Calculated properties

r2SCAN run on Sc3FeN (Pm-3m) finished: energy of formation = -0.79 eV/atom
PBEsol run on francium copper chloride (Fr₂CuCl₅) (P4/mmm, No. 123), (001) plane strained biaxially by -1.5% (remark: doubtful: the k-mesh, or the interpolation on it, may be too coarse) finished: net moment = 0.08 μB/atom
PBEsol run on Rh₂Al₃In₃ intermetallic (Pmc2₁, No. 26) finished: density of states within about 0.4 eV of the Fermi level = 0.364 states/eV per atom
PBEsol run on LaIn3 (Pm-3m) finished: calculated band gap = 0.00 eV; vs experiment: band gap 0 eV (a metal, no gap)
r2SCAN+rVV10 run on ZrSnS₂Se₂ (C2/m, No. 12) finished: density = 4.807 g/cm³, mean distance to the nearest neighbour = 2.620 Å, lattice constant a = 13.89 Å, lattice constant b = 3.720 Å, lattice constant c = 6.509 Å, β of the conventional cell = 117.4 °
MS0 run on C₄H₉P₇ (P2₁/m, No. 11) finished: density of states within about 0.4 eV of the Fermi level = 0.078 states/eV per atom
PBEsol run on strontium hafnium oxide (SrHfO₃) (R3̄c, No. 167) finished: volume = 13.5 Å³/atom
GFN1-xTB (tight binding) run on 4H-GeC, -3% [0001] uniaxial strain finished: hole mass (harmonic mean over directions) = 0.526 m_e, energy relative to the unstrained cell = 12.17 meV/atom, uniaxial stress, positive in tension = -10.58 GPa
PBEsol run on CaCoSb2 (P4/nmm), at 8 GPa (remark: doubtful: differences from other cells or methods may come from unequal k-meshes, smearings or other settings) finished: magnetocrystalline anisotropy (positive for an easy axis) = 0.013 meV/atom, magnetocrystalline anisotropy per volume (positive for an easy axis) = 0.107 MJ/m³
optB88-vdW run on Al₅Sn₃ intermetallic (P4/mmm, No. 123) finished: density of states within about 0.2 eV of the Fermi level = 0.482 states/eV per atom
r2SCAN run on lead selenide (PbSe) (R3m, No. 160) finished: density = 6.679 g/cm³, mean distance to the nearest neighbour = 2.908 Å, lattice constant a = 5.178 Å, lattice constant c = 27.58 Å, mean distance from the Pb site to its 4 nearest neighbours = 2.973 Å; vs experiment: PbSe (clausthalite, Fm-3m): density 8.269 g/cm³ (X-ray)
MACE-MPA-0 (machine-learned potential) run on URhGa₅ intermetallic (P4/mmm, No. 123), +0.8% [100] uniaxial strain finished: energy relative to the unstrained cell = 0.621 meV/atom, uniaxial stress, positive in tension = 1.341 GPa
r2SCAN run on W₂Co₈NiGa intermetallic (P3m1, No. 156) (remark: doubtful: it includes the strain energy of another functional's geometry) finished: energy of formation = 0.13 eV/atom
PBEsol0 run on Ga₄Al₄Te₃SeS₄ (P3m1, No. 156), -3% [112̄0] uniaxial strain finished: calculated band gap = 1.96 eV
LDA run on Cs2In3I2Br3 (C2/m) finished: energy of formation = -1.33 eV/atom
rVV10 run on HfZr3Se12 (Cm), +3% uniaxial strain along [010] finished: mean electron mass = 0.31 m_e
r2SCAN run on YHfFe2CGe2 (Cm) finished: volume = 14.8 Å³/atom
PBEsol run on Ag₄CuIn intermetallic (F4̄3m, No. 216) finished: density = 9.295 g/cm³, mean distance to the nearest neighbour = 2.831 Å, lattice constant a = 7.582 Å, mean distance from the Ag site to its 6 nearest neighbours = 2.680 Å
r2SCAN+D3(BJ) run on V₂Sn₃S₃Se₇ (P3m1, No. 156) finished: energy of formation = -0.58 eV/atom
MACE-MPA-0 (machine-learned potential) run on EuSnSeTe (I4̄m2, No. 119) finished: energy of formation = -1.11 eV/atom
r2SCAN+D3(BJ) run on BaAs₂O₄ (R3̄m, No. 166) finished: hole mass (harmonic mean over directions) = 0.939 m_e
PBEsol run on Mn₄PdPt intermetallic (Amm2, No. 38), in the Mn₄PdNi lattice finished: density of states within about 0.2 eV of the Fermi level = 1.031 states/eV per atom, largest spin moment on one atom = 0.110 μB
r2SCAN run on Ti₈Ir₃Cu₅ intermetallic (P4mm, No. 99) finished: density = 9.134 g/cm³, mean distance to the nearest neighbour = 2.585 Å, lattice constant a = 4.422 Å, lattice constant c = 11.87 Å, mean distance from the Ir site to its 14 nearest neighbours = 2.820 Å
OFR2 run on B19 WIr (Pmma), +1.2% uniaxial strain along [001] finished: density of states within about 0.2 eV of the Fermi level = 0.654 states/eV per atom